Computed values

C₁₂H₂₄Br₂FeN₂₄O₆ (space group P-1) by r2SCAN+rVV10 → K/G 2.33, longitudinal sound velocity vL 4.48 km s⁻¹, sound velocity vT (shear mode) 2.34 km s⁻¹, mean sound speed 2.62 km s⁻¹, Debye temp. 363 K, lower limit of lattice thermal conductivity 1.1 W/mK
Mn₃CoSi (space group P2₁3) by DFT (r2SCAN) (remark: metallic, and in good metals electrons carry most of the heat) → K/G 1.50, longitudinal sound velocity vL 6.05 km s⁻¹, sound velocity vT (shear mode) 3.59 km s⁻¹, mean sound speed 3.98 km s⁻¹, Debye temp. 512 K, lower limit of lattice thermal conductivity 1.4 W/mK
C14H10N2O (space group P-1) by r2SCAN+rVV10 → K/G 2.74, longitudinal sound velocity vL 3.75 km s⁻¹, sound velocity vT (shear mode) 1.86 km s⁻¹, mean sound speed 2.08 km s⁻¹, Debye temp. 293 K, lower limit of lattice thermal conductivity 0.93 W/mK
TbOsB₂ (space group Pnma) by DFT (r2SCAN) (remark: metallic, and in good metals electrons carry most of the heat) → K/G 1.60, longitudinal sound velocity vL 5.67 km s⁻¹, sound velocity vT (shear mode) 3.31 km s⁻¹, mean sound speed 3.67 km s⁻¹, Debye temp. 471 K, lower limit of lattice thermal conductivity 1.3 W/mK
MgFeCr₄O₈ (space group Cm) by r2SCAN+U → K/G 2.64, longitudinal sound velocity vL 7.79 km s⁻¹, sound velocity vT (shear mode) 3.91 km s⁻¹, mean sound speed 4.39 km s⁻¹, Debye temp. 597 K, lower limit of lattice thermal conductivity 1.8 W/mK
MgMn₆Sn₆ (space group P6/mmm) by DFT (r2SCAN) (remark: metallic, and in good metals electrons carry most of the heat) → K/G 1.46, longitudinal sound velocity vL 4.10 km s⁻¹, sound velocity vT (shear mode) 2.46 km s⁻¹, mean sound speed 2.72 km s⁻¹, Debye temp. 303 K, lower limit of lattice thermal conductivity 0.70 W/mK [measured: Debye temperature 313 K (single crystal, calorimetric, T^3 term of the heat capacity)]
AlSbSe₄ (space group C2/m) by r2SCAN+rVV10 (remark: metallic, and in good metals electrons carry most of the heat) → K/G 2.00, longitudinal sound velocity vL 3.22 km s⁻¹, sound velocity vT (shear mode) 1.76 km s⁻¹, mean sound speed 1.96 km s⁻¹, Debye temp. 201 K, lower limit of lattice thermal conductivity 0.44 W/mK
C₂₅H₃₅NO₄ (space group P1) by r2SCAN+rVV10 → K/G 2.19, longitudinal sound velocity vL 3.55 km s⁻¹, sound velocity vT (shear mode) 1.89 km s⁻¹, mean sound speed 2.11 km s⁻¹, Debye temp. 310 K, lower limit of lattice thermal conductivity 0.99 W/mK
Y₅Ga₄ (space group C2/m) by DFT (r2SCAN) (remark: metallic, and in good metals electrons carry most of the heat) → K/G 1.56, longitudinal sound velocity vL 4.70 km s⁻¹, sound velocity vT (shear mode) 2.76 km s⁻¹, mean sound speed 3.06 km s⁻¹, Debye temp. 312 K, lower limit of lattice thermal conductivity 0.67 W/mK
Zr₄RuZn₃ (space group P4/mmm) by DFT (r2SCAN) (remark: metallic, and in good metals electrons carry most of the heat) → K/G 2.34, longitudinal sound velocity vL 5.18 km s⁻¹, sound velocity vT (shear mode) 2.70 km s⁻¹, mean sound speed 3.03 km s⁻¹, Debye temp. 343 K, lower limit of lattice thermal conductivity 0.86 W/mK
SrYPd₂In₄ (space group Amm2) by DFT (r2SCAN) (remark: metallic, and in good metals electrons carry most of the heat) → K/G 2.41, longitudinal sound velocity vL 3.84 km s⁻¹, sound velocity vT (shear mode) 1.99 km s⁻¹, mean sound speed 2.22 km s⁻¹, Debye temp. 232 K, lower limit of lattice thermal conductivity 0.53 W/mK
Ca₂(SO₄)(OH)₂ (space group C2/c) by DFT (r2SCAN) → K/G 2.17, longitudinal sound velocity vL 6.17 km s⁻¹, sound velocity vT (shear mode) 3.30 km s⁻¹, mean sound speed 3.68 km s⁻¹, Debye temp. 472 K, lower limit of lattice thermal conductivity 1.3 W/mK
SrGa₂As₂O₇ (space group R32) by DFT (r2SCAN) → K/G 3.13, longitudinal sound velocity vL 4.83 km s⁻¹, sound velocity vT (shear mode) 2.29 km s⁻¹, mean sound speed 2.57 km s⁻¹, Debye temp. 303 K, lower limit of lattice thermal conductivity 0.82 W/mK
Ba₂MgPtO₆ (space group Fm-3m) by DFT (r2SCAN) (remark: metallic, and in good metals electrons carry most of the heat) → K/G 1.73, longitudinal sound velocity vL 5.62 km s⁻¹, sound velocity vT (shear mode) 3.21 km s⁻¹, mean sound speed 3.57 km s⁻¹, Debye temp. 449 K, lower limit of lattice thermal conductivity 1.2 W/mK
RhCuZn₆ (space group Pmm2) by DFT (r2SCAN) (remark: metallic, and in good metals electrons carry most of the heat) → K/G 2.55, longitudinal sound velocity vL 4.77 km s⁻¹, sound velocity vT (shear mode) 2.42 km s⁻¹, mean sound speed 2.71 km s⁻¹, Debye temp. 340 K, lower limit of lattice thermal conductivity 0.95 W/mK
Rh17S15 (space group Pm-3m) by DFT (r2SCAN) (remark: metallic, and in good metals electrons carry most of the heat) → K/G 2.24, longitudinal sound velocity vL 6.06 km s⁻¹, sound velocity vT (shear mode) 3.21 km s⁻¹, mean sound speed 3.59 km s⁻¹, Debye temp. 429 K, lower limit of lattice thermal conductivity 1.1 W/mK [measured: Debye temperature 456 K (miassite, single crystal, calorimetric, heat capacity)]
ordered Sr₀.₅Ca₀.₅YSe₂ (space group P2/m) by r2SCAN+rVV10 (remark: metallic, and in good metals electrons carry most of the heat) → K/G 1.60, longitudinal sound velocity vL 4.92 km s⁻¹, sound velocity vT (shear mode) 2.87 km s⁻¹, mean sound speed 3.19 km s⁻¹, Debye temp. 322 K, lower limit of lattice thermal conductivity 0.69 W/mK
Sc₃Pd₄Si₄ (space group Immm) by DFT (r2SCAN) (remark: metallic, and in good metals electrons carry most of the heat) → K/G 1.88, longitudinal sound velocity vL 6.33 km s⁻¹, sound velocity vT (shear mode) 3.53 km s⁻¹, mean sound speed 3.93 km s⁻¹, Debye temp. 463 K, lower limit of lattice thermal conductivity 1.2 W/mK
Cu₂MgSnTe₄ (space group I-4) by r2SCAN+rVV10 → K/G 2.52, longitudinal sound velocity vL 3.72 km s⁻¹, sound velocity vT (shear mode) 1.90 km s⁻¹, mean sound speed 2.13 km s⁻¹, Debye temp. 205 K, lower limit of lattice thermal conductivity 0.44 W/mK
Sr₂SnN₂ (space group Cmce) by DFT (r2SCAN) (remark: metallic, and in good metals electrons carry most of the heat) → K/G 1.52, longitudinal sound velocity vL 4.80 km s⁻¹, sound velocity vT (shear mode) 2.84 km s⁻¹, mean sound speed 3.15 km s⁻¹, Debye temp. 345 K, lower limit of lattice thermal conductivity 0.79 W/mK
La8CoSn2 (space group C2/m) by DFT (r2SCAN) (remark: metallic, and in good metals electrons carry most of the heat) → K/G 2.44, longitudinal sound velocity vL 3.11 km s⁻¹, sound velocity vT (shear mode) 1.60 km s⁻¹, mean sound speed 1.79 km s⁻¹, Debye temp. 170 K, lower limit of lattice thermal conductivity 0.36 W/mK
Ba₂NbF₈ (space group Cm) by DFT (r2SCAN) → K/G 1.97, longitudinal sound velocity vL 4.28 km s⁻¹, sound velocity vT (shear mode) 2.36 km s⁻¹, mean sound speed 2.63 km s⁻¹, Debye temp. 314 K, lower limit of lattice thermal conductivity 0.81 W/mK
Ba4LaRu3O12 (space group C2/m) by DFT (r2SCAN) → K/G 3.05, longitudinal sound velocity vL 4.92 km s⁻¹, sound velocity vT (shear mode) 2.35 km s⁻¹, mean sound speed 2.64 km s⁻¹, Debye temp. 318 K, lower limit of lattice thermal conductivity 0.87 W/mK
BaSiB₂Se₆ (space group P1) by DFT (r2SCAN) → K/G 1.63, longitudinal sound velocity vL 3.95 km s⁻¹, sound velocity vT (shear mode) 2.29 km s⁻¹, mean sound speed 2.55 km s⁻¹, Debye temp. 267 K, lower limit of lattice thermal conductivity 0.59 W/mK